## Zr₆InSi (space group P-6m2)
PET-OMAD-S (machine-learned potential) results
remark: without LO-TO splitting
highest zone-center phonon frequency: 232 cm-1

## CsK2TlCl4 (space group P2/m), +1% biaxial strain in the (010) plane
r²SCAN results
lattice constant a: 7.997 Å
lattice constant b: 4.528 Å
lattice constant c: 8.123 Å
density: 3.330 g/cm³
mean distance to the nearest neighbour: 3.197 Å
shortest distance from K to its first shell of neighbours: 3.119 Å

## C₉H₈BrNS (space group P-1)
r²SCAN+D3(BJ) results
hole mass (harmonic mean over directions): 2.703 m_e

## Cs2Rb2Mg4Sb3As (space group I4mm)
PBEsol results
remark: without LO-TO splitting
highest zone-center phonon frequency: 274 cm-1

## HfTiNi₂Si₂ (space group R3m)
r²SCAN results
formation energy: -0.83 eV/atom

## Zr₃Pd₂PtIn₃ (space group P-62m)
r²SCAN+rVV10 results
volume: 19.3 Å³/atom

## TaTiC (space group R3m)
SevenNet-l3i5 (machine-learned potential) results
volume: 13.7 Å³/atom

## Mn2Ga5 (space group P4/mbm), -4.5% biaxial strain in the (001) plane
PBEsol results
density of states within about 0.4 eV of the Fermi level: 0.495 states/eV per atom
spin polarisation near the Fermi level: -25.82 %
largest spin moment on one atom: 1.947 μB
energy relative to the unstrained cell: 59.78 meV/atom
mean in-plane stress, positive in tension: -16.23 GPa
experiment: unstrained Mn2Ga5 (P4/mbm): ordered moment = 1.777 μB (for Mn, neutron diffraction)

## 3R graphite (C), at a pressure of 8 GPa
vdW-DF3-opt1 results
volume: 7.7 Å³/atom
experiment: C (R-3m) at ambient pressure: volume = 8.74 Å³/atom (diffraction)

## PbGe₂Se₃ (space group P2₁/m)
PBEsol results
mean distance from the Ge site to its 6 nearest neighbours: 2.812 Å

## VPt₂SSe₅ (space group P3m1), moments aligned ferromagnetically
LDA results
theoretical band gap: 0.00 eV

## Sn₂Cd₃STe₄ (space group C2/m), constrained to the Sn₂Ge₃STe₄ lattice
HSE06 results
theoretical band gap: 0.00 eV

## Co₄NiAl₅ (space group P4/mmm)
HSE06 results
theoretical band gap: 0.00 eV

## La₂Y₄Li₅Au (space group I4/mmm)
SevenNet-l3i5 (machine-learned potential) results
elastic constant C44: 13.57 GPa
Poisson's ratio (Hill average): 0.349
longitudinal speed of sound in a polycrystal: 3.284 km/s
transverse speed of sound in a polycrystal: 1.583 km/s
elastic Debye temperature: 178.1 K

## K2PdCu2Cl8 (space group C2/m)
HSE06 results
remark: doubtful: it includes the strain energy of another functional's geometry
formation energy: -1.11 eV/atom

## CoNi₆Cu₅ (space group Immm)
PBEsol results
volume: 10.7 Å³/atom